Calculated properties

- Ca1 In2 P2 in R-3m, no. 166: r2SCAN mean atomic volume 25 Å^3/atom; vs experiment: Ca1 In2 P2 (P63/mmc): volume = 24.39 Å³/atom (90 K, diffraction)
- S1 Te1 Zn2 in P-4m2, no. 115, uniaxially strained by +0.8% along [001]: PBEsol mean atomic volume 23 Å^3/atom
- Al2 Ga2 Y1 in I4/mmm, no. 139: HSE06 mean atomic volume 20 Å^3/atom
- Br3 I1 O2 Ru2 in P1, no. 1: LDA mean atomic volume 20 Å^3/atom
- Hf2 N4 Nb1 Zr1 in Pmmm, no. 47: SevenNet-l3i5 (machine-learned potential) mean atomic volume 12 Å^3/atom
- Zn6Te5S in Cm: rVV10 mean atomic volume 28 Å^3/atom
- Li1 Pt1 Sc1 Si1 in F-43m, no. 216, (001) in-plane biaxial strain of -2%: WC mean atomic volume 14 Å^3/atom
- Al2 Co2 Si1 in P-3m1, no. 164: r2SCAN mean atomic volume 13 Å^3/atom
- Mn2N in P63/mmc: HSE06 mean atomic volume 8 Å^3/atom
- Ag1 Ir5 in P4/mmm, no. 123: r2SCAN mean atomic volume 15 Å^3/atom
- Ga2 Se2 Te1 in Immm, no. 71: vdW-DF3-opt2 mean atomic volume 24 Å^3/atom; vs experiment: Ga2 Se2 Te1 (I41md): volume = 28.26 Å³/atom (diffraction)
- In2Ga3AlAs6 in P-4m2: PBEsol mean atomic volume 24 Å^3/atom
- Ac1 Na1 Se2 Sr2 Te2 in P2/m, no. 10, uniaxially strained by +1% along [010]: r2SCAN mean atomic volume 34 Å^3/atom
- Ge1 Ni1 Pd5 Si2 in Amm2, no. 38: MACE-MPA-0 (machine-learned potential) mean atomic volume 14 Å^3/atom
- Mo1 S1 Se1 in Cm, no. 8: HSE06+D3(BJ) mean atomic volume 18 Å^3/atom
- Ge4 Si3 Sn1 in P3m1, no. 156: BEEF-vdW mean atomic volume 24 Å^3/atom
- B19 TiPd: r2SCAN mean atomic volume 15 Å^3/atom; vs experiment: TiPd (Pm-3m): volume = 16.08 Å³/atom (diffraction)
- Li3 P1 S1 Se3 in Cm, no. 8: PBEsol mean atomic volume 22 Å^3/atom
- In1 Nb6 Sn1 in Pm-3, no. 200: r2SCAN mean atomic volume 19 Å^3/atom
- TaNi2As2 in P-3m1: PET-OMat-S (machine-learned potential) mean atomic volume 15 Å^3/atom
- C16 Zr2Ni, uniaxially strained by +0.75% along [110]: HSE06 mean atomic volume 18 Å^3/atom; vs experiment: unstrained Zr2Ni (I4/mcm): volume = 18.47 Å³/atom (diffraction)
- Ca1 O6 Sr1 Zr2 in Pmc21, no. 26: PBEsol mean atomic volume 13 Å^3/atom
- Al1 Pd1 Te4 in C2/m, no. 12: PBEsol mean atomic volume 25 Å^3/atom
- AgPbTeF in P4/nmm, at 1.5 GPa: PBEsol mean atomic volume 21 Å^3/atom